DFT results

We ran r2SCAN meta-GGA on CuAg2 (Fmmm) (remark: doubtful: the cells may differ in a second way, such as a distortion that only some of them made, so their differences needn't come from the stated change) and found that its D(E) averaged from about 0.4 eV below to about 0.4 eV above EF is 0.264 states/eV per atom and its maximum phonon frequency at Γ (simulation cell) is 186.8 1/cm.
We ran HSE06 hybrid DFT on Ba3NiO4 (I4/mmm) (in the unit cell of Ba3PtO4) (remark: without LO-TO splitting) and found that its highest optical phonon frequency at Γ is 536 1/cm.
We ran PET-OMat-S (machine-learned potential) on TaCo3 (Fmmm) and found that its V/N is 12.2 Å3/atom. Measurements on TaCo3 (Pm-3m) find a volume of 12.36 Å³/atom (diffraction).
When Ba2CoIr3As4 (C222) is calculated with DFT (PBEsol) (remark: doubtful: it relaxed to a cell whose proportions differ from the given one's by over 8%), the D(E) averaged from about 0.4 eV below to about 0.4 eV above EF is 0.612 states/eV per atom, the Hill-averaged shear modulus GH is 42.73 GPa, the polycrystalline Young's modulus (Hill) is 110.2 GPa, the maximum phonon frequency at Γ (simulation cell) is 261.2 1/cm, the largest local magnetic moment (spin contribution) is 0.069 μ_B and the ΔE_mix vs. I4/mmm BaIr2As2 and I4/mmm BaCo2As2 is 6.480 meV per atom.